{"formula": "intermetallic CaIrGaAl", "sg": "C2/m, #12", "xc": "GGA-PBEsol", "volume [Å³/atom]": 19.1}
{"formula": "Ca3CuN2S", "sg": "P4/mmm, #123", "xc": "GGA-PBEsol", "volume [Å³/atom]": 17.3}
{"formula": "lanthanum yttrium aluminum oxide (LaY2AlO6)", "sg": "R3, #146", "xc": "GGA-PBEsol", "volume [Å³/atom]": 12.6}
{"formula": "La6Ag2Zn", "sg": "P-3m1", "xc": "r²SCAN", "volume [Å³/atom]": 30.5}
{"formula": "ordered Mo0.5W0.5Au2", "sg": "Amm2, #38", "xc": "r²SCAN", "volume [Å³/atom]": 16.7}
{"formula": "BaSr2Ca4", "sg": "P3m1", "xc": "GGA-PBEsol", "volume [Å³/atom]": 45.9}
{"formula": "ordered RbGaSe1.5S0.5", "sg": "P1, #1", "xc": "PET-MAD-S 1.6 (machine-learned potential)", "volume [Å³/atom]": 31.3}
{"formula": "strontium peroxide (SrO2)", "sg": "I4/mmm, #139", "xc": "r²SCAN", "volume [Å³/atom]": 13.9, "lab value": "volume 13.76 Å³/atom (diffraction)"}